When a (110) film of CuZn (about 8 Å thick, with Ni for the outermost Cu) is calculated with DFT-PBEsol, the work function is 4.8 eV.
When the (100) surface of FeCoB2 [Pmn21] (7.5 Å film) is calculated with DFT-PBE, the work function is 5.0 eV.
We ran DFT-PBEsol on the (100) surface of WMo [Cmmm] (11.0 Å film) and found that its work function is 4.1 eV.
When the α-MoSi2(001) surface (t_film = 3.9 Å) is calculated with DFT-PBEsol, the work function is 4.4 eV. Experimentally, MoSi2 (I4/mmm) has a work function of 4.73 eV.
When a 2D form of PbO-type FeTe (number of layers: 2) is calculated with PBE+D3(BJ), the work function is 4.3 eV. In the lab, FeTe (P4/nmm) shows a work function of 4.43 eV (film, 10 layers, (001) face, UPS).
We ran DFT (LDA) on the cubic LaB6(110) surface [Pm-3m] (t_film = 8.8 Å) and found that its work function is 5.1 eV. Experiment gives it a work function of 2.65 eV (single crystal, (110) face, 300 K, field-emission retarding potential).
When the (010) surface of Ni2Ge [Pnma] (7.6 Å film) is calculated with DFT (r2SCAN), the work function is 4.9 eV.
When the tetragonal ZrHfC2(100) surface [P4/nmm] (t_film = 4.9 Å) is calculated with DFT-PBEsol, the work function is 3.6 eV.
We ran PBE+D2 on the trigonal GaBNSb(11-20) surface [P3m1] (t_film = 8.6 Å) and found that its work function is 4.3 eV.
We ran DFT-PBE on the (10-10) surface of InGaN2 [R-3m] (4.6 Å film) and found that its work function is 4.9 eV.
We ran DFT (r2SCAN) on the rhombohedral NiCdSe2(11-20) surface [R3m] (t_film = 6.1 Å) (remark: doubtful) and found that its work function is 5.4 eV.
We ran r2SCAN+rVV10 on a 2D form of monoclinic WNbS2Te2 [Cm] (layer number N = 1) (remark: doubtful) and found that its work function is 4.9 eV.